r2SCAN gives orthorhombic LaRhGa [Amm2, orthorhombic] a mass per unit volume of 7.638 g/cc, a mean nearest-neighbour (NN) spacing of 2.689 angstrom, a unit cell dimension a of 4.198 angstrom, a lattice parameter b of 3.922 angstrom, a c-axis length of 8.227 angstrom and a mean bond length between the Rh site and its 3 nearest neighbours of 2.524 angstrom.
PBEsol gives rhombohedral KLi2Sb [R3m, rhombohedral] a mass per unit volume of 2.440 g/cc, a mean nearest-neighbour (NN) spacing of 2.859 angstrom, a unit cell dimension a of 4.762 angstrom, a c-axis length of 18.17 angstrom and a mean bond length between the Sb site and its 6 nearest neighbours of 2.782 angstrom.
r2SCAN predicts that tetragonal InNiSn [P4/nmm, tetragonal] has a mass per unit volume of 8.346 g/cc, a mean nearest-neighbour (NN) spacing of 2.696 angstrom, a unit cell dimension a of 4.384 angstrom, a c-axis length of 6.050 angstrom and a mean bond length between the In site and its 9 nearest neighbours of 2.912 angstrom.
HSE06 predicts that MgTlInSnS4 [I222] has a mass per unit volume of 4.774 g/cc, a mean nearest-neighbour (NN) spacing of 2.632 angstrom, a unit cell dimension a of 6.535 angstrom, a lattice parameter b of 7.921 angstrom, a c-axis length of 7.936 angstrom and a mean interatomic distance between thallium and its 10 nearest neighbouring atoms of 3.365 angstrom.
r2SCAN gives tetragonal Sc2CrN3 [I4/mmm, tetragonal] (remark: not the ground state) a mass per unit volume of 4.799 g/cc, a mean nearest-neighbour (NN) spacing of 2.128 angstrom, a unit cell dimension a of 3.114 angstrom, a c-axis length of 13.13 angstrom and a mean bond length between the Cr site and its 6 nearest neighbours of 2.175 angstrom.
r2SCAN gives Ta5NbS6 [P-31m] a mass per unit volume of 10.74 g/cc, a mean nearest-neighbour (NN) spacing of 2.512 angstrom, a unit cell dimension a of 5.640 angstrom, a c-axis length of 6.681 angstrom, a mean interatomic distance between niobium and its 6 nearest neighbouring atoms of 2.524 angstrom and a mean interatomic distance between tantalum and its 6 nearest neighbouring atoms of 2.513 angstrom.
r2SCAN predicts that orthorhombic BaMgPt2O6 [Amm2, orthorhombic] has a mass per unit volume of 8.760 g/cc, a mean nearest-neighbour (NN) spacing of 2.086 angstrom, a unit cell dimension a of 7.623 angstrom, a lattice parameter b of 3.199 angstrom, a c-axis length of 10.07 angstrom and a mean bond length between the Mg site and its 8 nearest neighbours of 2.428 angstrom.
r2SCAN predicts that trigonal Ti3TaGa2C2 [P3m1, trigonal] has a mass per unit volume of 7.386 g/cc, a mean nearest-neighbour (NN) spacing of 2.290 angstrom, a unit cell dimension a of 3.070 angstrom, a c-axis length of 13.44 angstrom and a mean bond length between the Ga site and its 12 nearest neighbours of 2.943 angstrom.
HSE06+D3 gives monoclinic ordered As2Se1.5Te1.5 [Cm, monoclinic] a mass per unit volume of 5.969 g/cc, a mean nearest-neighbour (NN) spacing of 2.622 angstrom, a unit cell dimension a of 19.69 angstrom, a lattice parameter b of 3.874 angstrom, a c-axis length of 6.759 angstrom and an angle β between the conventional lattice vectors a and c of 97.18 deg.
r2SCAN gives cubic HfFe5 [F-43m, cubic] (+3.6% uniaxial strain along [110]) a mass per unit volume of 9.340 g/cc, a mean nearest-neighbour (NN) spacing of 2.537 angstrom, a min. Fe–1NN distance of 2.402 angstrom, a first-shell Fe bond distance (max.) of 3.014 angstrom and an average lateral strain of -0.871 %.
r2SCAN predicts that half-Heusler ScAuSn (-1% uniaxial strain along [001]) has a mass per unit volume of 8.873 g/cc, a mean nearest-neighbour (NN) spacing of 2.799 angstrom, a min. Au–1NN distance of 2.799 angstrom, a first-shell Au bond distance (max.) of 2.799 angstrom and an average lateral strain of 0.336 %.
r2SCAN gives full-Heusler TaRu2Al a mass per unit volume of 11.73 g/cc, a mean nearest-neighbour (NN) spacing of 2.662 angstrom, a unit cell dimension a of 6.146 angstrom and a mean bond length between the Ru site and its 8 nearest neighbours of 2.662 angstrom. As measured, it has a = 6.13 Å (powder X-ray diffraction).
r2SCAN predicts that orthorhombic W2CrMo3 [Amm2, orthorhombic] has a mass per unit volume of 12.98 g/cc, a mean nearest-neighbour (NN) spacing of 2.679 angstrom, a unit cell dimension a of 4.394 angstrom, a lattice parameter b of 4.405 angstrom, a c-axis length of 9.350 angstrom and a mean interatomic distance between chromium and its 14 nearest neighbouring atoms of 2.871 angstrom.
r2SCAN gives tetragonal Ca2VO4 [I4/mmm, tetragonal] a mass per unit volume of 3.913 g/cc, a mean nearest-neighbour (NN) spacing of 2.004 angstrom, a unit cell dimension a of 3.712 angstrom, a c-axis length of 12.02 angstrom and a mean bond length between the Ca site and its 9 nearest neighbours of 2.562 angstrom.
r2SCAN gives MgCdPb2As4 [I-4] a mass per unit volume of 5.967 g/cc, a mean nearest-neighbour (NN) spacing of 2.651 angstrom, a unit cell dimension a of 6.190 angstrom, a c-axis length of 12.36 angstrom and a mean bond length between the As site and its 4 nearest neighbours of 2.679 angstrom.
rVV10 predicts that Ge2Sb2Se5 [R3m] has a mass per unit volume of 5.342 g/cc, a mean nearest-neighbour (NN) spacing of 2.787 angstrom, a unit cell dimension a of 4.049 angstrom, a c-axis length of 51.47 angstrom and a mean bond length between the Sb site and its 6 nearest neighbours of 2.940 angstrom.